Within PBE0@PBE, GeBi<sub>2</sub>Sb<sub>2</sub>Se<sub>7</sub> [P3m1, No. 156] (+1.5% [1-100]/[0001] shear strain) (remark: doubtful: the step to a band edge, which was taken from another method's bands, may not hold here) is found to have a computed smallest direct gap of 0.738 eV.
Within HSE06@PBE, a sheet of Ge3Si3P4As2 (+2% biaxial strain in its plane) is found to have a computed smallest direct gap of 2.426 eV.
Ge<sub>3</sub>Si<sub>3</sub>N<sub>8</sub> [C2, No. 5] (under uniaxial strain of +2.4% in the [100] direction) was studied in GGA-PBE, where its mean electron mass equals 0.33 m_e.
Within r²SCAN, Ga<sub>3</sub>PAs<sub>2</sub> [Cc, No. 9] (biaxial ε<sub>∥</sub> = +1.5%, (010) plane) is found to have a computed band gap of 1.1 eV.
Within PBE0@PBE, SnGe3HfSiN8 [Pm] is found to have a computed smallest direct gap of 3.493 eV.
Ge<sub>3</sub>SO<sub>6</sub> [Cmcm, No. 63] (pressurized to 2 GPa) was studied in rev-vdW-DF2, where its longest distance from Ge to its first shell of neighbours equals 2.241 Å and its change in volume equals -4.575 %.
Within DFT-LDA, MgCl<sub>2</sub> [P4<sub>2</sub>/mnm, No. 136] is found to have a mean electron mass of 0.35 m_e.
CsSrI<sub>3</sub> [Pm-3m, No. 221] was studied in GGA-PBEsol, where its mean electron mass equals 0.33 m_e.
Al<sub>4</sub>PAsSb<sub>2</sub> [P3m1, No. 156] was studied in GGA-PBEsol, where its volume equals 25 Å³/atom.
In<sub>2</sub>PAs [P-4m2, No. 115] was studied in GGA-PBEsol, where its volume equals 27 Å³/atom.
Within r²SCAN, TiTaNb2N4 [P4/mmm] (at 3 GPa) is found to have a computed band gap of 0.0 eV.
Within GGA-PBE, HfMoCN [R3m, No. 160] is found to have a density of states within about 0.2 eV of the Fermi level of 0.391 states/eV per atom and a mean Fermi velocity of 5.106 10⁵ m/s.
Within HSE, a free-standing 2D crystal of PbSnO<sub>2</sub> (uniaxial strain of +2% in the sheet plane, transverse to the shortest primitive vector, no Poisson relaxation) is found to have a computed smallest direct gap of 3.286 eV.
Within PET-OMAD-S (machine-learned potential), In3AlN4 [P3m1] is found to have an energy of formation of -0.3 eV/atom.
rutile TiO2 [P42/mnm] was studied in DFT-LDA (remark: doubtful: it includes the strain energy of another functional's geometry), where its energy of formation equals -3.4 eV/atom. Experimentally, TiO2 (P42/mnm) has a formation enthalpy of -942 kJ/mol, or -3.25 eV/atom (rutile, 298 K).
Ta2TiC2 [R-3m] was studied in GGA-PBEsol, where its density equals 11.86 g/cm³, its mean distance to the nearest neighbour equals 2.151 Å, its lattice constant a equals 3.093 Å, its lattice constant c equals 21.98 Å and its mean distance from the Ti site to its 6 nearest neighbours equals 2.187 Å.
Within GGA-PBE, CaPbTi2O6 [P4mm] (at 10 GPa) (remark: doubtful) is found to have a birefringence (extraordinary less ordinary index) of -0.111.
Within SevenNet-0 (machine-learned potential), PbSrNb<sub>2</sub>O<sub>6</sub> [P4/mmm, No. 123] is found to have a lowest optical phonon at the zone centre (negative if imaginary) of -28.25 cm⁻¹.
Within GGA-PBEsol, FeSn<sub>2</sub> [Fmmm, No. 69] (under uniaxial strain of -2% in the [001] direction) is found to have a volume of 18 Å³/atom. In the lab, unstrained FeSn2 (I4/mcm) shows a volume of 18.92 Å³/atom (295 K, diffraction).
Within GGA-PBE, CdMnTi<sub>2</sub>O<sub>6</sub> [R3, No. 146] (+3.6% [11-20]/[0001] shear strain) is found to have a largest spin moment on one atom of 3.987 μB, an energy relative to the unstrained cell of 1.732 meV/atom and a shear stress of 1.331 GPa.
Within GGA-PBEsol, WSiC<sub>2</sub> [P3m1, No. 156] (remark: doubtful: it includes the strain energy of another functional's geometry) is found to have an energy of formation of 0.2 eV/atom.
D022 NbAl3 [I4/mmm] was studied in MACE-MPA-0 (machine-learned potential), where its lowest optical phonon at the zone centre (negative if imaginary) equals 188.5 cm⁻¹.
Fe<sub>2</sub>Co<sub>2</sub>MnNi [P4/mmm, No. 123] was studied in GGA-PBE, where its volume equals 12 Å³/atom.
Within r²SCAN, AgInI<sub>2</sub> [I4/mcm, No. 140] is found to have a volume of 34 Å³/atom.
CaF<sub>2</sub> [P4<sub>2</sub>/mnm, No. 136] was studied in GGA-PBE, where its static permittivity equals 7. In experiments on CaF2 (fluorite, Fm-3m), the static permittivity is 6.76 (at 1 MHz).
PdF<sub>2</sub> [P4<sub>2</sub>/mnm, No. 136] (cell parameters taken from NiF<sub>2</sub>) was studied in GGA-PBE (remark: doubtful: the cells may be in different spin or electronic states, so their differences needn't come from the stated change), where its density of states within about 0.2 eV of the Fermi level equals 0.665 states/eV per atom.
cubic perovskite RbZnF<sub>3</sub> [Pm-3m, No. 221] was studied in GGA-PBEsol, where its lattice constant a equals 4.111 Å, its density equals 4.969 g/cm³, its mean distance to the nearest neighbour equals 2.226 Å, its shortest distance from F to its first shell of neighbours equals 2.055 Å and its longest distance from F to its first shell of neighbours equals 2.055 Å. Experimentally, RbZnF3 (Pm-3m) has a = 4.11 Å (cubic perovskite, low-temperature phase).
Within PET-OMat-S (machine-learned potential), Pd<sub>2</sub>GeSi [P2<sub>1</sub>/m, No. 11] (under uniaxial strain of +0.75% in the [010] direction) is found to have a volume of 16 Å³/atom.
Within GFN1-xTB (tight binding), In<sub>4</sub>NPAs<sub>2</sub> [Pm, No. 6] (under uniaxial strain of +2.4% in the [010] direction) is found to have a volume of 25 Å³/atom.
Within MACE-MPA-0 (machine-learned potential), Ba<sub>2</sub>PbSnO<sub>6</sub> [P4/mmm, No. 123] (under uniaxial strain of +1.5% in the [100] direction) is found to have a volume of 16 Å³/atom.
CoPt<sub>3</sub>Si<sub>4</sub> [Pm, No. 6] was studied in r²SCAN (remark: doubtful: it includes the strain energy of another functional's geometry), where its energy of formation equals -0.6 eV/atom.
LaMn<sub>2</sub>Si<sub>2</sub> [I4/mmm, No. 139] ((001) in-plane biaxial strain of +3%, no out-of-plane cell relaxation) was studied in PET-OMat-S (machine-learned potential), where its energy relative to the unstrained cell equals 21.88 meV/atom and its mean in-plane stress, positive in tension equals 6.256 GPa.